First-principles data

Compound & Symmetry & Case & lab value & Functional & Remark & Result \\
\hline
ZrGaAl$_2$ & I4/mmm & under 15 GPa pressure & - & HSE06 & - & density of electronic states g(E) within roughly 0.2 eV on either side of the Fermi level 0.242 states/eV per atom; average Fermi velocity 8.185 10⁵ m/s \\
ordered In$_{0.75}$Ga$_{0.25}$Te & Cmcm & - & - & PBEsol & without LO-TO splitting & highest optical phonon frequency at Γ 201 cm⁻¹ \\
Sc$_3$AsS$_2$Se$_4$ & Cm & +2.25% uniaxial deformation along [010], cell otherwise fixed & - & r2SCAN+D3(BJ) & - & calculated direct band gap 1.274 eV \\
NaCl-type scandium monosulfide & - & uniaxial strain ε = -2.25% along [001] & unstrained ScS (Fm-3m): volume 17.23 Å³/atom (diffraction) & SOGGA & - & mean atomic volume 17 Å³ per atom \\
Na$_2$Ga$_2$S$_3$Se & P3m1 & under 3 GPa pressure & - & r2SCAN+D3(BJ) & - & lowest optical-branch frequency at the BZ center (negative for an imaginary mode) -28.14 cm⁻¹ \\
Mg4O3F2 & C2/m & - & - & HSE06 & - & calculated direct band gap 6.320 eV \\
InGa$_2$P$_2$As & Cm & - & - & PBEsol & - & calculated direct band gap 0.808 eV \\
AuCuGa$_4$ & P4/mmm & - & - & SOGGA & - & mean atomic volume 17 Å³ per atom \\
TaVGa & Imma & - & - & r2SCAN & - & density of electronic states g(E) within roughly 0.2 eV on either side of the Fermi level 0.673 states/eV per atom \\
TiSi$_2$C$_3$ & P3m1 & - & - & PBEsol & - & second-order elastic constant C$_{13}$ 92.09 GPa; second-order elastic constant C$_{33}$ 422.9 GPa; second-order elastic constant C$_{44}$ 32.22 GPa; Hill-averaged Poisson ratio 0.323 \\
cubic Laves phase NbCo$_2$ & - & (001) plane strained biaxially by +3% & unstrained NbCo2 (MgCu2 type, Fd-3m): band gap 0 eV (a metal, no gap) & HSE06 & - & calculated energy band gap 0.0 eV \\
Cs2SrMg2S4 & C2/m & -0.8% biaxial strain in the (001) plane & - & r2SCAN & without LO-TO splitting & highest optical phonon frequency at Γ 395 cm⁻¹ \\